{"compound": "HfSi2", "space_group": "Fm-3m", "method": "PBEsol", "formation energy [eV/atom]": 0.2}
{"compound": "O6PbSr2Zr", "space_group": "P4/mmm", "method": "PBEsol", "electron effective mass [m_e]": 0.23}
{"compound": "Ga3InO6", "space_group": "Cm", "system": "[010] axis strained uniaxially by +1.5%", "method": "PBE", "volume [Å³/atom]": 12}
{"compound": "Ta4Co6RuCu", "space_group": "Cm", "method": "r²SCAN", "remark": "doubtful: it includes the strain energy of another functional's geometry", "formation energy [eV/atom]": -0.1}
{"compound": "F2H2LaLi", "space_group": "R3m", "method": "PBE+D3(BJ)", "volume [Å³/atom]": 12}
{"compound": "Pb9TiO11", "space_group": "P4", "system": "-1.5% biaxial strain in the (001) plane", "method": "PBE+D3(BJ)", "hole mass (harmonic mean over directions) [m_e]": 1.669, "energy relative to the unstrained cell [meV/atom]": 2.231, "mean in-plane stress, positive in tension [GPa]": -1.434}
{"compound": "AlN5Sc4", "space_group": "R-3m", "system": "(0001) plane strained biaxially by -2.4%", "method": "PBE", "strain normal to the (0001) plane [%]": 0.947}
{"compound": "BrNZr", "system": "two-dimensional structure, in the ZrNCl lattice", "method": "PW91", "ionization potential [eV]": 6.2}
{"compound": "scheelite-type BaO4W", "space_group": "I41/a", "method": "PBE", "remark": "doubtful: it includes the strain energy of another functional's geometry", "formation energy [eV/atom]": -2.7, "experimental value": "formation enthalpy = -402 kcal/mol (298 K)"}
{"compound": "K2HgO2", "space_group": "I4/mmm", "system": "-0.5% uniaxial strain along [110]", "method": "PBEsol", "volume [Å³/atom]": 21, "experimental value": "unstrained K2HgO2 (I4/mmm): volume = 21.47 Å³/atom (diffraction)"}
{"compound": "Al3Ga4P7", "space_group": "R3m", "method": "PET-MAD-S 1.6 (machine-learned potential)", "lowest optical phonon at the zone centre (negative if imaginary) [cm⁻¹]": 46.00}
{"compound": "SmAgGa3", "space_group": "I-4m2", "system": "on the lattice of SmCuGa3", "method": "PBE", "density of states within about 0.2 eV of the Fermi level [states/eV per atom]": 1.751, "spin polarisation near the Fermi level [%]": 81.85, "largest spin moment on one atom [μB]": 5.416}
{"compound": "Na4CrPtF12", "space_group": "R-3m", "method": "HSE06", "largest spin moment on one atom [μB]": 1.644}
{"compound": "SiO2", "space_group": "C2", "method": "PBEsol", "lattice constant a [Å]": 7.625, "lattice constant b [Å]": 11.99, "lattice constant c [Å]": 4.932, "density [g/cm³]": 1.934, "mean distance to the nearest neighbour [Å]": 1.621, "β of the conventional cell [°]": 113.8, "experimental value": "SiO2 (phase not stated): density = 2.66 g/cm³ (298 K)"}
{"compound": "HfN8TiZr6", "space_group": "P2/m", "system": "[010] axis strained uniaxially by -3%", "method": "r²SCAN", "lattice constant a [Å]": 5.596, "lattice constant b [Å]": 3.111, "lattice constant c [Å]": 10.78, "density [g/cm³]": 7.967, "mean distance to the nearest neighbour [Å]": 2.238, "shortest distance from N to its first shell of neighbours [Å]": 2.185}
{"compound": "Pb3S2Se", "space_group": "P-3m1", "method": "revPBE", "calculated smallest direct gap [eV]": 0.361}
{"compound": "N2NbTa", "space_group": "Pmm2", "method": "PET-MAD-S 1.6 (machine-learned potential)", "energy relative to the P-6m2 order with 25% unlike pairs [meV/atom]": -2.126}
{"compound": "defect chalcopyrite CdGa2Te4", "system": "(100) plane strained biaxially by +1%", "method": "PBEsol", "electron effective mass [m_e]": 0.11}
{"compound": "GeO2", "space_group": "P6222", "system": "in the TiO2 lattice", "method": "PBEsol", "electron effective mass [m_e]": 0.30}
{"compound": "BN2Sb", "space_group": "P3m1", "method": "PET-MAD-S 1.6 (machine-learned potential)", "remark": "doubtful: it includes the strain energy of another functional's geometry", "formation energy [eV/atom]": 0.4}
{"compound": "Zn5S4Se", "space_group": "R3m", "method": "PBE", "formation energy [eV/atom]": -0.8}
{"compound": "PtCo2Ni", "space_group": "P3m1", "system": "-2.4% uniaxial strain along [1-100], other dimensions held", "method": "PBEsol", "calculated band gap [eV]": 0.0}
{"compound": "C4Hf4PtSn", "space_group": "P3m1", "method": "PBE", "remark": "doubtful: it includes the strain energy of another functional's geometry", "formation energy [eV/atom]": -0.2}
{"compound": "Ge2Si3Sn", "space_group": "Imm2", "method": "GLLB-SC", "calculated band gap [eV]": 0.6}
{"compound": "N2TaZr", "space_group": "P-6m2", "method": "SevenNet-0 (machine-learned potential)", "formation energy [eV/atom]": -1.2}
{"compound": "AgSn", "space_group": "Pm-3m", "method": "MACE-MPA-0 (machine-learned potential)", "elastic constant C11 [GPa]": 43.28, "elastic constant C12 [GPa]": 51.34, "elastic constant C44 [GPa]": 5.63}
{"compound": "O6Pb2ScTa", "space_group": "P4/mmm", "method": "PBE", "formation energy [eV/atom]": -2.3}
{"compound": "Cd2MgS3", "space_group": "P63mc", "method": "LDA", "calculated smallest direct gap [eV]": 1.371}
{"compound": "HfO6Pb2Sn", "space_group": "Pmm2", "method": "PBE", "calculated smallest direct gap [eV]": 2.518}
{"compound": "W5GeSi9", "space_group": "Fmm2", "system": "-1% biaxial strain in the (001) plane", "method": "MACE-MPA-0 (machine-learned potential)", "energy relative to the unstrained cell [meV/atom]": 5.619, "mean in-plane stress, positive in tension [GPa]": -6.705}
{"compound": "Mg2GeSiN4", "space_group": "Pc", "system": "at 5 GPa", "method": "r²SCAN", "volume [Å³/atom]": 11}
{"compound": "CHf3N4Zr2", "space_group": "R3m", "method": "MACE-MPA-0 (machine-learned potential)", "elastic constant C44 [GPa]": 164.4, "Poisson's ratio (Hill average)": 0.260, "longitudinal speed of sound in a polycrystal [km/s]": 6.534, "transverse speed of sound in a polycrystal [km/s]": 3.723, "elastic Debye temperature [K]": 537.8}